With rev-vdW-DF2, we obtain for tetradymite-type Sb2SeTe2 in R-3m (+1.6% biaxial strain in the (0001) plane) a wavenumber of the lowest-lying optical phonon at the Brillouin zone centre (negative if imaginary) of 45.30 cm^-1.
With r²SCAN, we obtain for Sr2HfNbO6 in #123 (at 9 gigapascals) a volume per atom of 13 A^3/atom.
With GGA-PBE, we obtain for In4GaAl2P7 in R3m (-3% uniaxial strain along [11-20]) a volume per atom of 24 A^3/atom.
Calculations on La2ScAlO6 in #123 (at 4 gigapascals) with CHGNet 0.3.0 (machine-learned potential) yield a volume per atom of 12 A^3/atom.
Calculations on NaRhO2 in #227 with GGA-PBE yield a volume per atom of 11 A^3/atom. When NaRhO2 (R-3m) is measured, the volume is 10.75 Å³/atom (diffraction).
With GGA-PBEsol, we obtain for NiZnGa4 in #12 (biaxially strained by -2.25% in the (001) plane) a volume per atom of 16 A^3/atom.
With GGA-PBE, we obtain for MgLaYO4 in #107 a volume per atom of 13 A^3/atom.
Calculations on Sn2Pb5Si in #160 with rVV10 yield a calculated E_g of 0.0 eV.
With GGA-PBEsol, we obtain for Ti2AlO4 in #227 (at 3 gigapascals) a volume per atom of 10 A^3/atom.
With r²SCAN, we obtain for Ge2SiC in #156 (biaxially strained by +1.5% in the (0001) plane) (remark: doubtful) a mean density of states in a window of roughly ±0.2 eV centred on E_F of 0.095 states/eV per atom.
With GGA-PBE, we obtain for NbTi2Mo3N6 in P3m1 (at 7.5 GPa) a mean density of states in a window of roughly ±0.4 eV centred on E_F of 0.517 states/eV per atom.
Calculations on ordered BiSbSe0.5Te2.5 in #160 (biaxially strained by -0.75% in the (0001) plane) with PBE+D3(BJ) yield a volume per atom of 31 A^3/atom.
Calculations on Ti3CN2 in Immm with LAK yield a mean density of states in a window of roughly ±0.2 eV centred on E_F of 0.350 states/eV per atom.
Calculations on Nb5N6 in #193 (biaxially strained by -1% in the (11-20) plane) with GGA-PBEsol (remark: doubtful) yield a mean density of states in a window of roughly ±0.4 eV centred on E_F of 0.281 states/eV per atom.
With GGA-PBE, we obtain for Zr3Si3N8 in #146 a length of lattice vector a of 9.298 Å, a length of lattice vector c of 6.746 Å, a mass per unit volume of 4.635 g/cm^3, an average nearest-neighbour interatomic distance of 1.814 Å, a minimum first-shell coordination distance d_min of Si of 1.714 Å and a largest Si–ligand distance in the first coordination shell of 1.833 Å.
Calculations on cubic ZnTe with PET-OMat-S (machine-learned potential) yield an isotropic shear modulus μ (Hill approximation) of 18.65 GPa, a modulus of elasticity (Hill average) of 48.59 GPa, a C11 of 55.90 GPa, a C12 of 33.51 GPa, a C44 of 26.26 GPa and a Hill-averaged Poisson ratio of 0.302. When it is measured, the shear modulus is 23.5 GPa, the Young's modulus is 64 GPa (zincblende, isotropic polycrystal average), the C11 is 71.34 GPa (cubic, single crystal, 298 K, constant E), the C12 is 40.7 GPa (300 K), the C44 is 31.15 GPa (cubic, single crystal, 298 K, constant E) and the Poisson's ratio is 0.3.